DFT results

We ran DFT-HSE06 on ordered K0.875Li0.125Si (Pa-3) and found that its calculated energy band gap is 2.3 eV.
Experimentally, TaS2 (Fmm2) has a volume of 35.06 Å³/atom (diffraction). We ran vdW-DF-cx on 3R-TaS2 (R3m) and found that its average volume per atom is 19 Å3/atom.
We ran r²SCAN+rVV10 on Li3Nb4O12 (P1) and found that its average volume per atom is 11 Å3/atom.
We ran DFT-r2SCAN on Li3Zr12O8N8 (P2/m) and found that its average volume per atom is 12 Å3/atom.
We ran DFT-r2SCAN on LaNi2Si2O (I4/mmm) and found that its formation energy is -1.3 eV per atom.
We ran r²SCAN+U on a neutral vacant O site in LiFeAl4O8 (F-43m) and found that its change in total supercell magnetisation on introducing a vacancy is 0.00 μB.
When InGa3O6 (P-1) (start: r²SCAN, carriers: electrons) is calculated with G₀W₀@r²SCAN, with spin-orbit coupling where it matters, averaged at 300 K, over all directions, the mean G₀W₀ electron effective mass is 0.26 m_e.
We ran DFT-r2SCAN on SrMg2Rh2 (I4/mmm) and found that its mass density is 5.41 g/cm^3, its formation energy with respect to competing phases is 80 meV atom⁻¹, its energy of cohesion is 3.53 eV per atom and its DOS(EF) is 0.36 per eV per atom.
We ran r²SCAN+U on Mg2ZrV2O6 (Pnma) and found that its mass density is 4.73 g/cm^3 and its formation energy with respect to competing phases is 66 meV atom⁻¹.
We ran DFT-r2SCAN on TaW2Pd (P4/nmm) and found that its net magnetic moment μ is 0.0 μB per atom.
When Zr33PdAu11C30 (P3) is calculated with DFT-r2SCAN, the net magnetic moment μ is 0.0 μB per atom.
We ran r²SCANh on Te16SeO47 (C2) and found that its calculated band gap with SOC is 0.77 eV, its mass density is 6.37 g/cm^3 and its formation energy with respect to competing phases is 86 meV atom⁻¹.
In the lab, KCu3S2 (C2/m) shows a volume of 18.23 Å³/atom (diffraction). When KCu3S2 (Fd-3m) is calculated with r²SCAN+rVV10, the average volume per atom is 20 Å3/atom.
We ran DFT-r2SCAN on La2MgSi2 (Cmmm) and found that its net magnetic moment μ is 0.0 μB per atom.
We ran DFT-HSE06 on PbHf2O6 (P42/mnm) and found that its calculated smallest valence-to-conduction band separation at the same k-point is 3.26 eV and its calculated band gap with SOC is 3.29 eV.
We ran DFT-HSE06 on lithium magnesium phosphate (R3) and found that its calculated smallest valence-to-conduction band separation at the same k-point is 7.06 eV, its mass density is 2.54 g/cm^3 and its formation energy with respect to competing phases is 14 meV atom⁻¹.
We ran DFT-r2SCAN on K3PtHS2O6Cl2 (Cmc21) and found that its mass density is 3.27 g/cm^3, its formation energy with respect to competing phases is 46 meV atom⁻¹ and its energy of cohesion is 4.00 eV per atom.
We ran DFT-r2SCAN on a neutral vacant O site in Ba8Sc3HfTa4O24 (Pm-3m) (O-rich) and found that its defect formation energy is 7.0 eV.
Measurements on ZnV2O6 (C2/m) find a band gap of 2.09 eV (powder, diffuse reflectance). When brannerite-type zinc metavanadate is calculated with r²SCAN+U+rVV10, the calculated energy band gap is 2.5 eV.
When Na3Mg2NbO6 (Fddd) is calculated with G0W0 with spin-orbit coupling, the calculated energy band gap is 6.4 eV.
When Rb3Mg3CH3Br8 (Ama2) (start: r²SCAN) is calculated with G₀W₀@r²SCAN, the smallest vertical quasi-particle gap at the G₀W₀ level with an r²SCAN reference is 6.33 eV and the lowest direct bandgap relative to the fundamental bandgap (one-shot GW from r2SCAN) is 0.00 eV.
When Tl2Ti2O5 (C2/m) is calculated with DFT-r2SCAN, the mass density is 6.66 g/cm^3, the formation energy with respect to competing phases is 38 meV atom⁻¹ and the energy of cohesion is 5.53 eV per atom.
We ran DFT-HSE06 on Sb8Se9S3 (P-1) and found that its calculated energy band gap is 1.5 eV.
We ran DFT-HSE06 on Zr2SnO5 (P21/c) and found that its net magnetic moment μ is 0.0 μB per atom.